Simulation summary

r²SCAN run on Ga₃Al₂As₄Sb (R3m, #160) (remark: without LO-TO splitting) finished: maximum zone-center phonon frequency (no LO-TO splitting) = 372 cm⁻¹
PBEsol run on wurtzite CdS (P63mc), +1% uniaxial strain along [11-20] (remark: without LO-TO splitting) finished: maximum zone-center phonon frequency (no LO-TO splitting) = 295 cm⁻¹ [experimental value: CdS (F-43m): highest zone-centre phonon = 246 cm⁻¹ (film, 4.1 nm, 100 K, in situ resonant Raman)]
WC run on CaZrN₂ (R-3m, #166) (remark: without LO-TO splitting) finished: maximum zone-center phonon frequency (no LO-TO splitting) = 604 cm⁻¹
PET-MAD-S 1.6+D3(BJ) (machine-learned potential) run on ScPO₄ (P2₁/c, #14) (remark: without LO-TO splitting) finished: maximum zone-center phonon frequency (no LO-TO splitting) = 897 cm⁻¹
PBEsol run on Sc₂In₃Ga₃N₈ (P3m1, #156) (remark: without LO-TO splitting) finished: maximum zone-center phonon frequency (no LO-TO splitting) = 687 cm⁻¹
PBEsol run on Na₂CdThTe₄ (P2/m, #10) (remark: without LO-TO splitting) finished: maximum zone-center phonon frequency (no LO-TO splitting) = 167 cm⁻¹
PET-OMAD-S (machine-learned potential) run on LaRhSi₃ (I4mm, #107) (remark: without LO-TO splitting) finished: maximum zone-center phonon frequency (no LO-TO splitting) = 359 cm⁻¹
r²SCAN+D3(BJ)-ATM run on SrSnF₆ (P312, #149), shear strain of +5.4% between the [11-20] and [1-100] directions (remark: without LO-TO splitting) finished: maximum zone-center phonon frequency (no LO-TO splitting) = 591 cm⁻¹
PBEsol run on Pb₄Cd₂S₃Se₃ (C2/m, #12), +2.25% strain along [010], no Poisson relaxation (remark: without LO-TO splitting) finished: maximum zone-center phonon frequency (no LO-TO splitting) = 201 cm⁻¹
PET-OMAD-S (machine-learned potential) run on CaPtWO₆ (P312, #149), keeping the SrPtWO₆ lattice (remark: without LO-TO splitting) finished: maximum zone-center phonon frequency (no LO-TO splitting) = 719 cm⁻¹
r²SCAN run on La₂O₂Se (I4/mmm, #139), biaxially strained by +0.5% in the (001) plane (remark: without LO-TO splitting) finished: maximum zone-center phonon frequency (no LO-TO splitting) = 442 cm⁻¹
optB88-vdW run on Ag₂Pt₃Zn (P4/mmm, #123) (remark: doubtful: the result may have an error that comes from the set-up or the analysis; without LO-TO splitting) finished: maximum zone-center phonon frequency (no LO-TO splitting) = 236 cm⁻¹
r²SCAN run on Mg₃ZnS₂Se₂ (R3m, #160) (remark: without LO-TO splitting) finished: maximum zone-center phonon frequency (no LO-TO splitting) = 387 cm⁻¹
r²SCAN run on GaIn4P2As3 (Imm2), +2% biaxial strain in the (001) plane (remark: without LO-TO splitting) finished: maximum zone-center phonon frequency (no LO-TO splitting) = 317 cm⁻¹
PBEsol run on CaGaAlSe2S2 (P21), -0.8% biaxial strain in the (010) plane (remark: without LO-TO splitting) finished: maximum zone-center phonon frequency (no LO-TO splitting) = 444 cm⁻¹
r²SCAN run on ordered Mg₀.₁₂₅Zn₀.₈₇₅O (P3m1, #156), biaxially strained by +3% in the (0001) plane, cell otherwise fixed (remark: without LO-TO splitting) finished: maximum zone-center phonon frequency (no LO-TO splitting) = 509 cm⁻¹
HSE06 run on CaAg₂In (Fm-3m, #225), under 1.5 GPa (remark: without LO-TO splitting) finished: maximum zone-center phonon frequency (no LO-TO splitting) = 203 cm⁻¹
PBEsol run on SrTiSi₂O₇ (Cmcm, #63), +1.5% [001] uniaxial strain (remark: without LO-TO splitting) finished: maximum zone-center phonon frequency (no LO-TO splitting) = 1224 cm⁻¹
r²SCAN run on Sr2Fe2OS2F2 (I4/mmm) (remark: without LO-TO splitting) finished: maximum zone-center phonon frequency (no LO-TO splitting) = 516 cm⁻¹
MACE-MPA-0 (machine-learned potential) run on L12 NbCo₃ (remark: without LO-TO splitting) finished: maximum zone-center phonon frequency (no LO-TO splitting) = 242 cm⁻¹
PET-MAD-S 1.6 (machine-learned potential) run on SrHgSi (P63/mmc), +1.6% uniaxial strain along [0001] (remark: without LO-TO splitting) finished: maximum zone-center phonon frequency (no LO-TO splitting) = 246 cm⁻¹
PBEsol run on MgNbCu₄ (F-43m, #216) (remark: without LO-TO splitting) finished: maximum zone-center phonon frequency (no LO-TO splitting) = 343 cm⁻¹
r²SCAN run on Au₂ZnSnS₃Te (Cm, #8), keeping the Au₂CdSnS₃Te lattice (remark: without LO-TO splitting) finished: maximum zone-center phonon frequency (no LO-TO splitting) = 324 cm⁻¹
r²SCAN run on Rh5Ni (P4/mmm), at 4 GPa (remark: without LO-TO splitting) finished: maximum zone-center phonon frequency (no LO-TO splitting) = 264 cm⁻¹